Calculated properties

Compound; Symmetry; System; lab value; Method; Result
BaHfAs2O8; C2/m; on the lattice of BaHfP2O8; -; DD-r2SCANH; calculated Eg^dir 8.004 eV
SnGe₃S₄; #6; -; Ge0.75Sn0.25S (Pnma): smallest direct gap = 1.43 eV (nanostructure, diffuse reflectance); HSE06 hybrid DFT; calculated Eg^dir 1.782 eV
Y3CuSnS7; P63; +2% biaxial strain in the (0001) plane; -; HSE06 hybrid DFT; calculated Eg^dir 2.750 eV
lithium magnesium bismuth oxide (Li₃Mg₂BiO₆); #12; -; -; HISS+SOC; calculated Eg^dir 5.323 eV
GeC; #187; (0001) in-plane biaxial strain of -3%; -; HSE06 hybrid DFT; calculated Eg^dir 3.084 eV
In2Al4P3As3; P3m1; +1% biaxial strain in the (0001) plane; -; HSE06 hybrid DFT; "calculated Eg^dir 1.719 eV; strain energy Es 2.352 meV/atom; mean in-plane normal stress in the tension-positive convention 1.588 GPa"
calcium hafnium tin oxide (Ca₂HfSnO₆); #12; -; -; HSE06 hybrid DFT; calculated Eg^dir 5.871 eV
sodium tantalum nitride (NaTaN₂); #166; -; -; HSE06@PBE; calculated Eg^dir 3.147 eV